Calculated properties

BiAl₂Te₄ (space group P4/nnc)
functional: r2SCAN+rVV10
dν/dP of the highest-wavenumber mode: 5.8 cm-1/GPa
−d ln ω_max/d ln V: 0.33
lowest mode Grüneisen constant from 50 cm-1 upwards: -0.1
bulk modulus B: 21 GPa

niobium iron antimonide half-Heusler
functional: r2SCAN meta-GGA
dν/dP of the highest-wavenumber mode: 2.8 cm-1/GPa
−d ln ω_max/d ln V: 1.87
lowest mode Grüneisen constant from 50 cm-1 upwards: 1.87
bulk modulus B: 179 GPa

Ca₃Ag₂Al₇ (space group R-3m)
functional: r2SCAN meta-GGA
dν/dP of the highest-wavenumber mode: 10.4 cm-1/GPa
−d ln ω_max/d ln V: 1.97
lowest mode Grüneisen constant from 50 cm-1 upwards: 0.62
bulk modulus B: 69 GPa

Y₄Fe₃B₆ (space group C2/m)
functional: r2SCAN meta-GGA
dν/dP of the highest-wavenumber mode: 9.5 cm-1/GPa
−d ln ω_max/d ln V: 1.12
lowest mode Grüneisen constant from 50 cm-1 upwards: 0.0
bulk modulus B: 100 GPa

nickel monophosphide (space group Pbca)
functional: r2SCAN meta-GGA
dν/dP of the highest-wavenumber mode: 4.2 cm-1/GPa
−d ln ω_max/d ln V: 1.77
lowest mode Grüneisen constant from 50 cm-1 upwards: -0.8
bulk modulus B: 162 GPa

B2 HfCo (space group Pm-3m)
functional: r2SCAN meta-GGA
dν/dP of the highest-wavenumber mode: 2.4 cm-1/GPa
−d ln ω_max/d ln V: 2.00
lowest mode Grüneisen constant from 50 cm-1 upwards: 2.0
bulk modulus B: 151 GPa

YSn2 (space group Cmcm)
functional: r2SCAN meta-GGA
dν/dP of the highest-wavenumber mode: 4.5 cm-1/GPa
−d ln ω_max/d ln V: 1.48
lowest mode Grüneisen constant from 50 cm-1 upwards: 1.2
bulk modulus B: 61 GPa

chalcopyrite copper indium diselenide (space group I-42d)
functional: r2SCAN meta-GGA
dν/dP of the highest-wavenumber mode: 5.8 cm-1/GPa
−d ln ω_max/d ln V: 1.69
lowest mode Grüneisen constant from 50 cm-1 upwards: -1.6
bulk modulus B: 61 GPa
observed: bulk modulus = 53.6 GPa (chalcopyrite)

tetragonal MnFeAs (space group P4/nmm)
functional: r2SCAN meta-GGA
dν/dP of the highest-wavenumber mode: 3.9 cm-1/GPa
−d ln ω_max/d ln V: 1.42
lowest mode Grüneisen constant from 50 cm-1 upwards: 0.79
bulk modulus B: 95 GPa

copper(I) vanadate (space group I-42m)
functional: r2SCAN meta-GGA
dν/dP of the highest-wavenumber mode: 4.0 cm-1/GPa
−d ln ω_max/d ln V: 0.77
lowest mode Grüneisen constant from 50 cm-1 upwards: -3.8
bulk modulus B: 134 GPa

stannite CZTSe
functional: r2SCAN meta-GGA
dν/dP of the highest-wavenumber mode: 4.5 cm-1/GPa
−d ln ω_max/d ln V: 1.28
lowest mode Grüneisen constant from 50 cm-1 upwards: -1.8
bulk modulus B: 64 GPa

WMoO₆ (space group Amm2)
functional: r2SCAN meta-GGA
dν/dP of the highest-wavenumber mode: 6.2 cm-1/GPa
−d ln ω_max/d ln V: 0.77
bulk modulus B: 122 GPa

Ca₂VO₄ (space group I-42d)
functional: r2SCAN+U
dν/dP of the highest-wavenumber mode: 2.8 cm-1/GPa
−d ln ω_max/d ln V: 0.30
lowest mode Grüneisen constant from 50 cm-1 upwards: -2.7
bulk modulus B: 79 GPa

Mg10Si3O14F4 (space group Pnnm)
functional: r2SCAN meta-GGA
dν/dP of the highest-wavenumber mode: 5.2 cm-1/GPa
−d ln ω_max/d ln V: 0.82
lowest mode Grüneisen constant from 50 cm-1 upwards: -0.1
bulk modulus B: 153 GPa

RuPS (space group P2₁/c)
functional: r2SCAN meta-GGA
dν/dP of the highest-wavenumber mode: 3.6 cm-1/GPa
−d ln ω_max/d ln V: 1.37
lowest mode Grüneisen constant from 50 cm-1 upwards: 0.63
bulk modulus B: 184 GPa

Ta2CN (space group P4/mmm)
functional: r2SCAN meta-GGA
dν/dP of the highest-wavenumber mode: 3.2 cm-1/GPa
−d ln ω_max/d ln V: 1.91
lowest mode Grüneisen constant from 50 cm-1 upwards: 1.6
bulk modulus B: 346 GPa

WMo₃ (space group P2/m)
functional: r2SCAN meta-GGA
dν/dP of the highest-wavenumber mode: 2.0 cm-1/GPa
−d ln ω_max/d ln V: 2.16
lowest mode Grüneisen constant from 50 cm-1 upwards: 0.94
bulk modulus B: 284 GPa

rhombohedral perovskite lanthanum gallate
functional: r2SCAN meta-GGA
dν/dP of the highest-wavenumber mode: 6.8 cm-1/GPa
−d ln ω_max/d ln V: 1.77
lowest mode Grüneisen constant from 50 cm-1 upwards: -0.08
bulk modulus B: 187 GPa
observed: LaGaO3 (Pnma): bulk modulus = 165 GPa (second-order Birch-Murnaghan fit to published V-P data)

Pt₇Cu (space group Fm-3m)
functional: r2SCAN meta-GGA
dν/dP of the highest-wavenumber mode: 2.1 cm-1/GPa
−d ln ω_max/d ln V: 2.63
lowest mode Grüneisen constant from 50 cm-1 upwards: 1.7
bulk modulus B: 260 GPa

AuCrSe₄ (space group P2/m)
functional: r2SCAN meta-GGA
dν/dP of the highest-wavenumber mode: 5.1 cm-1/GPa
−d ln ω_max/d ln V: 0.78
lowest mode Grüneisen constant from 50 cm-1 upwards: -0.1
bulk modulus B: 41 GPa

MgFeIrO₆ (space group P-31c)
functional: r2SCAN+U
dν/dP of the highest-wavenumber mode: 3.5 cm-1/GPa
−d ln ω_max/d ln V: 0.78
lowest mode Grüneisen constant from 50 cm-1 upwards: 0.08
bulk modulus B: 167 GPa

cobalt digermanide (space group Cmce)
functional: r2SCAN meta-GGA
dν/dP of the highest-wavenumber mode: 4.2 cm-1/GPa
−d ln ω_max/d ln V: 2.05
lowest mode Grüneisen constant from 50 cm-1 upwards: 1.0
bulk modulus B: 145 GPa

Sm(SeO3)Cl (space group Pnma)
functional: r2SCAN meta-GGA
dν/dP of the highest-wavenumber mode: 2.2 cm-1/GPa
−d ln ω_max/d ln V: 0.07
lowest mode Grüneisen constant from 50 cm-1 upwards: -3.3
bulk modulus B: 30 GPa

Cu₃TaSe₂S₂ (space group Cmm2)
functional: r2SCAN meta-GGA
dν/dP of the highest-wavenumber mode: -0.2 cm-1/GPa
−d ln ω_max/d ln V: -0.02
lowest mode Grüneisen constant from 50 cm-1 upwards: -0.2
bulk modulus B: 40 GPa

Ti7NbN8 (space group Fm-3m)
functional: r2SCAN meta-GGA
dν/dP of the highest-wavenumber mode: 3.5 cm-1/GPa
−d ln ω_max/d ln V: 1.67
lowest mode Grüneisen constant from 50 cm-1 upwards: 1.18
bulk modulus B: 299 GPa

rubidium tetrabromoaurate (space group P2₁/c)
functional: r2SCAN+rVV10
dν/dP of the highest-wavenumber mode: 4.8 cm-1/GPa
−d ln ω_max/d ln V: 0.27
lowest mode Grüneisen constant from 50 cm-1 upwards: 0.04
bulk modulus B: 14 GPa

Pd₂Zn (space group Pnma)
functional: r2SCAN meta-GGA
dν/dP of the highest-wavenumber mode: 3.4 cm-1/GPa
−d ln ω_max/d ln V: 2.47
lowest mode Grüneisen constant from 50 cm-1 upwards: 1.5
bulk modulus B: 165 GPa

CdIn₄I₆ (space group P4/mnc)
functional: r2SCAN+rVV10
dν/dP of the highest-wavenumber mode: 5.4 cm-1/GPa
−d ln ω_max/d ln V: 0.70
lowest mode Grüneisen constant from 50 cm-1 upwards: 0.7
bulk modulus B: 19 GPa

Zn₃BeO₄ (space group Pmn2₁)
functional: r2SCAN meta-GGA
dν/dP of the highest-wavenumber mode: 7.6 cm-1/GPa
−d ln ω_max/d ln V: 1.74
lowest mode Grüneisen constant from 50 cm-1 upwards: -1.3
bulk modulus B: 166 GPa

La3Nb2N6 (space group I4/mmm)
functional: r2SCAN meta-GGA
dν/dP of the highest-wavenumber mode: 2.4 cm-1/GPa
−d ln ω_max/d ln V: 0.54
lowest mode Grüneisen constant from 50 cm-1 upwards: 0.29
bulk modulus B: 165 GPa

LaPdSn₂ (space group Cmcm)
functional: r2SCAN meta-GGA
dν/dP of the highest-wavenumber mode: 4.2 cm-1/GPa
−d ln ω_max/d ln V: 1.61
lowest mode Grüneisen constant from 50 cm-1 upwards: 1.1
bulk modulus B: 78 GPa

full-Heusler Ru₂CrGe
functional: r2SCAN meta-GGA
dν/dP of the highest-wavenumber mode: 2.0 cm-1/GPa
−d ln ω_max/d ln V: 1.90
lowest mode Grüneisen constant from 50 cm-1 upwards: 1.9
bulk modulus B: 252 GPa